First-principles data

HfSTe, 2D sheet, parallel-stacked bilayer, Te on top of Hf by DFT (PBEsol) -> density of states within about 0.2 eV of the Fermi level 0.227 states/eV per atom
ScSbSe2Te, sheet by hybrid DFT (HSE06) -> theoretical band gap 1.0 eV
cubic BaO$_3$Ta (space group Pm$\bar{3}$m, no. 221) by DFT (PBE) (remark: doubtful) -> density of states within about 0.4 eV of the Fermi level 0.231 states/eV per atom
hexagonal C$_2$NbTa (space group P$\bar{6}$m2, no. 187) by DFT (PBE) -> formation energy -0.2 eV per atom
calcite-type BO$_3$Sc by DFT (PBEsol) -> lattice constant a 4.765 Å, lattice constant c 15.22 Å, density 3.455 g/cm³, mean distance to the nearest neighbour 1.531 Å, mean distance from Sc to its 6 nearest neighbours 2.121 Å; vs experimental value: a = 4.759, c = 15.321 Å, density 3.45 g/cm³ (calcite type)
cubic O$_6$ReScSr$_2$ (space group Fm$\bar{3}$m, no. 225) by DFT (PBEsol) -> volume 13 Å³ per atom
trigonal LaO$_6$Sc$_2$Y (space group P$\bar{3}$m1, no. 164), 1:1 superlattice by hybrid DFT (HSE06) -> theoretical band gap 4.9 eV
RuPtNi₂Si₄ (space group Pm), 1:1 superlattice by DFT (PBE) -> mean distance from Pt to its 10 nearest neighbours 2.626 Å, mean distance from Ru to its 10 nearest neighbours 2.589 Å